| formula | space group | functional | remark | theoretical band gap [eV] | experiment |
|---|---|---|---|---|---|
| NdRh₂Pd₄InB | P4mm, no. 99 | r²SCAN | 4f levels left out | 0.00 | - |
| La2Pd6Sb | C2/m | r²SCAN | - | 0.00 | - |
| Mg₃MnTe₄ | I4̄2m, no. 121 | HSE06 | - | 3.16 | - |
| B11 TiAu | - | PBEsol | - | 0.00 | - |
| NaAlF₄ | Cmcm, no. 63 | HSE06 | - | 9.19 | - |
| HfZrTc₂ | Fm3̄m, no. 225 | r²SCAN | - | 0.00 | - |
| Zn8Te7Se | P-42m | r²SCAN+rVV10 | - | 1.71 | - |
| La₃RuAg | Pnma, no. 62 | r²SCAN+rVV10 | - | 0.00 | - |
| Sr₂MgSb₂ | Cmc2₁, no. 36 | HSEsol | - | 1.31 | - |
| natisite-type Li₂TiSiO₅ | - | r²SCAN+U | - | 4.02 | - |
| BiRhSe | P213 | HSE06 | - | 0.70 | - |
| MgCdGe₂P₄ | I4̄, no. 82 | G0W0 with spin-orbit coupling | - | 2.24 | - |
| ZnTe | - | TASK | - | 2.63 | band gap = 2.26 eV (298 K) |
| wurtzstannite Cu₂CdGeS₄ | - | DD-RSH-CAM with spin-orbit coupling | - | 2.23 | band gap = 2.05 eV (orthorhombic wurtzite-like, quoted from earlier experiment) |
| Cd₂BeO₃ | Cmc2₁, no. 36 | HSE06 | - | 2.20 | - |
| BaGa₂As₂ | P2₁/c, no. 14 | HSE06 with spin-orbit coupling | - | 1.67 | - |